Computed values

| crystal | space group | case | method | result | lab value |
|---|---|---|---|---|---|
| Ni2Co21B6 | Fm-3m | - | MACE-MPA-0 (machine-learned potential) | lowest ω_opt(Γ) (< 0 if imaginary) 87.31 1/cm | - |
| InGa3AlN5 | Cm | - | SevenNet-l3i5+D3(BJ) (machine-learned potential) | lowest ω_opt(Γ) (< 0 if imaginary) 107.6 1/cm | - |
| Ta2O5 | Cmmm | +2.25% isotropic strain within the (001) plane | PET-MAD-S 1.6 (machine-learned potential) | lowest ω_opt(Γ) (< 0 if imaginary) -118.4 1/cm | - |
| GeSi2 | P3m1 | -3% [0001] uniaxial strain | GFN1-xTB (tight binding) | lowest ω_opt(Γ) (< 0 if imaginary) 59.46 1/cm | - |
| Hf3Zr2Se10 | P-3m1 | -0.5% isotropic strain within the (0001) plane | PBE+D3(BJ) | lowest ω_opt(Γ) (< 0 if imaginary) 14.52 1/cm | - |
| TiO2 | P4_2/nmc | - | r2SCAN | lowest ω_opt(Γ) (< 0 if imaginary) -71.55 1/cm; orientationally averaged electronic relative permittivity εr,∞ 7.086; static refractive index n(0) averaged over directions 2.662; Δn (ne − no) -0.424 | TiO2 (anatase, I41/amd): refractive index 2.52 (mean index); TiO2 (rutile, P42/mnm): electronic permittivity 7 (single crystal, direction not clearly stated), size of the birefringence 0.28 (single crystal, synthetic) |
| NiSi | Pmmn | - | r2SCAN | lowest ω_opt(Γ) (< 0 if imaginary) 180.8 1/cm | - |
| Hf2TiNbO8 | Cm | - | CHGNet 0.3.0 (machine-learned potential) | lowest ω_opt(Γ) (< 0 if imaginary) 19.25 1/cm | - |
| Mn2TeSe | R-3m | - | PET-OMat-S (machine-learned potential) | lowest ω_opt(Γ) (< 0 if imaginary) 77.78 1/cm | - |
| YRh2Si2 | I4/mmm | - | MACE-MPA-0 (machine-learned potential) | lowest ω_opt(Γ) (< 0 if imaginary) 125.5 1/cm | - |
| Ta3NbC4 | C2/m | - | PET-OMat-S (machine-learned potential) | lowest ω_opt(Γ) (< 0 if imaginary) 84.11 1/cm | - |
| Na5LiS6 | Amm2 | - | PBE | lowest ω_opt(Γ) (< 0 if imaginary) -71.94 1/cm; orientationally averaged electronic relative permittivity εr,∞ 3.871 | - |
| MgNi2O3 | P-3m1 | -2% isotropic strain within the (0001) plane | PET-OMat-S (machine-learned potential) | lowest ω_opt(Γ) (< 0 if imaginary) 164.0 1/cm | - |
| NiAl2 | Fm-3m | - | EAM (force field) | lowest ω_opt(Γ) (< 0 if imaginary) 226.7 1/cm | - |
| Sr2ZrHfO6 | Pmm2 | - | MACE-MPA-0 (machine-learned potential) | lowest ω_opt(Γ) (< 0 if imaginary) 44.64 1/cm | - |
| h-ScN | P6_3/mmc | - | r2SCAN | lowest ω_opt(Γ) (< 0 if imaginary) 261.6 1/cm; orientationally averaged electronic relative permittivity εr,∞ 6.968; static refractive index n(0) averaged over directions 2.640 | ScN (Fm-3m): electronic permittivity 8.3 (film, spectroscopic ellipsometry), refractive index 2.46 |
| Al2GaNSb2 | P3m1 | - | PET-OMat-S (machine-learned potential) | lowest ω_opt(Γ) (< 0 if imaginary) 27.18 1/cm | - |
| cubic double perovskite Sr2GaTaO6 | - | +1% isotropic strain within the (110) plane | PET-OMat-S (machine-learned potential) | lowest ω_opt(Γ) (< 0 if imaginary) -104.8 1/cm | - |
| ZrW3C4 | R-3m | - | r2SCAN | lowest ω_opt(Γ) (< 0 if imaginary) -73.15 1/cm | - |
| w-BN | - | - | PET-OMAD-S+D3(BJ) (machine-learned potential) | lowest ω_opt(Γ) (< 0 if imaginary) 447.3 1/cm | - |
| In2PAs | P-4m2 | -1% isotropic strain within the (100) plane | LDA | lowest ω_opt(Γ) (< 0 if imaginary) 56.58 1/cm | - |
| Ca3Ti2SnO9 | P4/mmm | - | MACE-MPA-0 (machine-learned potential) | lowest ω_opt(Γ) (< 0 if imaginary) -150.6 1/cm | - |
| Ga7AlN2As6 | R3 | - | GFN1-xTB (tight binding) | lowest ω_opt(Γ) (< 0 if imaginary) 62.02 1/cm | - |
| Ga2PAs | P3m1 | -1.5% isotropic strain within the (0001) plane | PBEsol | lowest ω_opt(Γ) (< 0 if imaginary) 63.98 1/cm | - |